Computed values

| Compound | Space group | experimental value | Theory | Result |
|---|---|---|---|---|
| ordered Hf2Ta0.5Nb1.5O9 | P1, no. 1 | - | HSE | calculated electronic band gap 4.4 eV |
| Sc2MnOs | Fm-3m, no. 225 | - | r²SCAN | formation energy -0.3 eV atom⁻¹ |
| SbCNCl6 | Cm, no. 8 | - | r²SCAN+D4 | formation energy -0.5 eV atom⁻¹ |
| ScMoN3 | Pnma | - | r²SCAN | shear elastic modulus 141 GPa; Young's modulus (Y) 357 GPa |
| K3Ni2F7 | I4/mmm, no. 139 | - | r²SCAN | formation energy -2.7 eV atom⁻¹ |
| PrFe4B4 | P42/n | - | GGA-PBE | formation energy -0.4 eV atom⁻¹ |
| CaAuIn | Pnma, no. 62 | - | GGA-PBE | calculated electronic band gap 0.0 eV |
| (HBr)2(SBr2) | C2, no. 5 | - | rev-vdW-DF2 | net spin moment 0.0 Bohr magnetons per atom |
| α-gallium sesquioxide | - | Ga2O3 (R-3c): Young's modulus 283.4 GPa (film, (0001) face, nanoindentation); Ga2O3 (β, C2/m): shear modulus 88 GPa (298 K, Voigt average of measured single-crystal stiffnesses) | r²SCAN+rVV10 | shear elastic modulus 106 GPa; Young's modulus (Y) 277 GPa |
| LiAuF4 | P-42c | - | r²SCAN | calculated Eg^dir 2.55 eV |
| ordered Ba0.5Ca0.5MoO4 | C2/c, no. 15 | - | HSE | calculated electronic band gap 6.0 eV |
| Li2FeSi | F-43m | - | r²SCAN | net spin moment 0.0 Bohr magnetons per atom |
| cubic caesium potassium antimonide | - | band gap 1.0 eV (cubic, AlCu2Mn type, p-type) | HSE | calculated electronic band gap 1.6 eV |
| Mn5NiRhPd | Immm, no. 71 | - | r²SCAN | calculated electronic band gap 0.0 eV |
| V3BN | Cmcm, no. 63 | - | r²SCAN | bulk modulus B0 260 GPa |
| Rb2LiAsO4 | Cmc21 | - | r²SCAN | formation energy -1.9 eV atom⁻¹ |